Calculated properties

[rigid-ion Morse (force field)] ZrGeSiO6 (space group P2): mean atomic volume = 19 Å³ per atom
[DFT-PBEsol] Ba3ZnP2Te (space group P4/mmm) (remark: doubtful: it includes the strain energy of another functional's geometry): E_form = -1.0 eV atom⁻¹
[PET-OMat-S (machine-learned potential)] NaZrS2 (space group R3m): bulk elastic modulus = 58 GPa
[DFT-PBEsol] CdCO (space group I212121), biaxially strained by +3% in the (001) plane (remark: doubtful): lattice parameter b = 6.626 angstrom
[DFT (LDA)] FeAsCl (space group Pmn21): computed bandgap = 0.3 eV
[DFT-PBEsol] defect chalcopyrite cadmium aluminum sulfide (space group I-4), pressurized to 4 GPa: mh* (harmonic average over directions) = 0.523 m_0
[DFT-r2SCAN] Cu3In4 (space group I4/mmm), biaxially strained by +3% in the (100) plane: c = 28.46 angstrom, ρ_calc = 7.774 g/cc, nearest-neighbor distance averaged over all atoms = 2.740 angstrom, smallest first-neighbour distance of indium = 2.789 angstrom, maximum distance from In to its first-shell neighbors = 3.754 angstrom, ε⊥ (normal to the (100) plane) = -2.639 %
[optB88-vdW] CsCl-type ruthenium monosilicide, biaxially strained by +2% in the (001) plane: electronic DOS in a window of about ±0.2 eV centered on the Fermi energy = 0.156 states/eV per atom, mean Fermi velocity ⟨vF⟩ = 8.194 10⁵ m/s, strain energy = 16.49 meV atom⁻¹, mean in-plane stress σ∥ (positive = tensile) = 9.838 GPa
[PBE0] Sr2SnMnO6 (space group P-3m1) (remark: not the ground state): maximum local spin moment = 2.626 μB
[PBE+D3] stannite copper cadmium tin sulphide, biaxially strained by +2.4% in the (001) plane: strain energy = 5.396 meV atom⁻¹, mean in-plane stress σ∥ (positive = tensile) = 1.673 GPa
[r²SCAN+D3(BJ)] RuBr3 (ruthenium tribromide) (space group P63/mcm), biaxially strained by -2.4% in the (0001) plane: mean atomic volume = 25 Å³ per atom; vs experiment: unstrained RuBr3 (P63/mcm): volume 26.69 Å³/atom (293 K, diffraction)
[DFT (LDA)] Pb2HfTiO6 (space group P4/mmm): mean atomic volume = 13 Å³ per atom